Simulation summary

r2SCAN+rVV10 gives LaRuSi (space group P4/nmm) a volume of 21.2 Å³/atom. As measured, it has a volume of 20.92 Å³/atom (diffraction).

r²SCAN predicts that Sc3Bi2Te (space group P63/mmc) has a volume of 26.7 Å³/atom.

HSE06 predicts that Rb2Ca(SeO3)2 (space group R-3m) has a volume of 18.0 Å³/atom.

r²SCAN predicts that K2MgMoO2(PO4)2 (space group P1) has a volume of 14.1 Å³/atom.

r2SCANh gives Li15TlTa16O48 (space group P-1) a volume of 11.5 Å³/atom.

r2SCANh gives ZnTeO4 (space group P2/c) a volume of 11.1 Å³/atom.

r²SCAN predicts that α-ThSi2-type LaGe2 (space group I41/amd) has a volume of 24.1 Å³/atom.

r²SCAN gives Ba12NiRu3O28 (space group P1) a volume of 15.8 Å³/atom.

r²SCAN gives ordered Ta0.5Nb0.5 (space group Pm-3m) a volume of 18.1 Å³/atom.

r2SCAN+D4 predicts that HfXe15N16H16O48F32 (space group Cm) has a volume of 14.6 Å³/atom.

r2SCAN+U gives MgNi4O8 (space group R3m) a volume of 10.2 Å³/atom.

r2SCAN+rVV10 gives Ba2PdCu (space group R3m) a volume of 36.1 Å³/atom.

r²SCAN predicts that Ho6P5 (space group C2/m) has a volume of 23.8 Å³/atom.

r²SCAN predicts that ordered Cd0.25Zn0.75Se (space group I-42m) has a volume of 24.1 Å³/atom.

r²SCAN gives D019 MoIr3 a volume of 14.4 Å³/atom. In experiments on it, the volume is 14.29 Å³/atom (diffraction).

r²SCAN gives ReAs4 (space group P-1) a volume of 19.5 Å³/atom.

r²SCAN predicts that Zr3Ir (space group I-42m) has a volume of 20.8 Å³/atom. When it is measured, the volume is 20.59 Å³/atom (diffraction).

r2SCAN+rVV10 gives cubic antiperovskite Sr3AsN a volume of 26.0 Å³/atom.

r²SCAN predicts that AuTi5N4 (space group P63/mmc) has a volume of 11.0 Å³/atom.

HSE06+D3 predicts that Pd4Te3I4 (space group P-1) has a volume of 28.4 Å³/atom.

r²SCAN predicts that Ba24Bi15PaO64 (space group R3m) has a volume of 18.6 Å³/atom.

r²SCAN predicts that Co16InSi15 (space group Fm-3m) has a volume of 10.8 Å³/atom.

r²SCAN predicts that CsCl-type LaTl has a volume of 31.5 Å³/atom. Experiment gives it a volume of 30.49 Å³/atom (diffraction).

r²SCAN predicts that Hf6Ir7Al16 (space group Fm-3m) has a volume of 15.8 Å³/atom.

r2SCAN+rVV10 predicts that Ag3Bi8S13 (space group C2/m) has a volume of 24.0 Å³/atom.

r2SCAN+rVV10 predicts that (H3O)2HfF6 (space group P-3m1) has a volume of 12.4 Å³/atom.

r2SCAN+rVV10 gives CsCu2Se3 (space group Cmcm) a volume of 26.0 Å³/atom.

r²SCAN gives GeRu3O8 (space group Immm) a volume of 10.3 Å³/atom.

r2SCAN+rVV10 predicts that ordered CdTe0.5S0.5 (space group P3m1) has a volume of 29.6 Å³/atom.

LDA predicts that Ca4PdCu3 (space group Pmm2) has a volume of 21.6 Å³/atom.

r²SCAN predicts that Ag2SiSe3 (space group P21/c) has a volume of 24.4 Å³/atom.

r²SCAN predicts that palmierite-type Ba3(PO4)2 has a volume of 14.7 Å³/atom. When it is measured, the volume is 14.63 Å³/atom (300 K, diffraction).